First-principles data

Within PET-MAD-S 1.6 (machine-learned potential), In$_{4}$Br$_{7}$ [R-3m] is found to have an energy of formation of -1.01 eV per atom. Within PBE, willemite-II Si$_{3}$N$_{4}$ [I-43d] ((111)-plane biaxial strain: +3%, cell clamped out of plane) (remark: without LO-TO splitting) is found to have a top optical phonon of 847 cm⁻¹. In the lab, unstrained Si3N4 (P63/m) shows a highest zone-centre phonon of 1047 cm⁻¹ (Raman). Within PBE+D3, B2 CdAg is found to have a density of states within about 0.2 eV of the Fermi level of 0.254 states/eV per atom and a mean Fermi velocity of 15.62 10⁵ m/s. Sn$_{4}$S$_{3}$Se$_{5}$ [Cm] (Cm ordered phase, 50% dissimilar pairs) was studied in PBE+D3(BJ), where its energy of formation equals -0.43 eV per atom. Within PBEsol, Ag$_{3}$Pb$_{3}$AuSb [Pmm2] is found to have a density of 11.04 g/cm³, a mean distance to the nearest neighbour of 2.903 Å, a lattice constant a of 4.587 Å, a lattice constant b of 8.960 Å, a lattice constant c of 4.625 Å and a mean distance from the Pb site to its first shell of neighbours of 3.250 Å. Within r2SCAN+D3(BJ), MoSTe [R3m] (uniaxial [1-100] strain of +1%) is found to have a mean transverse strain of -0.233 %. Ge$_{2}$N$_{2}$O [Cmc2$_{1}$] ((001)-plane biaxial strain: +1.6%, cell clamped out of plane) was studied in PBE, where its calculated smallest direct gap equals 2.714 eV. TiMoN$_{2}$ [P-6m2] (-1.5% (0001) biaxial strain) was studied in LDA, where its calculated band gap equals 0.00 eV. Bi$_{3}$TiAl$_{2}$O$_{9}$ [P4/mmm] was studied in PBEsol, where its lattice constant a equals 3.825 Å, its lattice constant c equals 11.44 Å, its density equals 8.657 g/cm³, its mean distance to the nearest neighbour equals 2.040 Å, its shortest distance from Al to its first shell of neighbours equals 1.870 Å and its longest distance from Al to its first shell of neighbours equals 1.913 Å. Within AM05, Co$_{2}$Si [P6$_{3}$/mmc] (pressure: 4 GPa) is found to have a density of states within about 0.2 eV of the Fermi level of 0.890 states/eV per atom. Within AM05, ScMn$_{2}$Sb$_{2}$ [P-3m1] (+2.4% (0001) biaxial strain) is found to have a density of states within about 0.2 eV of the Fermi level of 0.819 states/eV per atom and a largest spin moment on one atom of 3.452 μB. ScPdSn [F-43m] (on the lattice of ThPdSn) was studied in r2SCAN, where its lowest optical phonon at the zone centre (negative if imaginary) equals 88.51 cm⁻¹. Within PBEsol, InAl$_{2}$Sb$_{3}$ [P3m1] is found to have an energy of formation of -0.08 eV per atom. Within PBE, Sc$_{3}$Ga$_{2}$AlN$_{6}$ [P3m1] (+3% (0001) biaxial strain) is found to have a strain normal to the (0001) plane of -3.621 %. Within LDA, MgCuP [Pnma] is found to have a lowest optical phonon at the zone centre (negative if imaginary) of 84.96 cm⁻¹. β-WC was studied in rev-vdW-DF2, where its volume equals 10.5 Å³ per atom. Measurements on WC (P-6m2) find a volume of 10.38 Å³/atom (diffraction).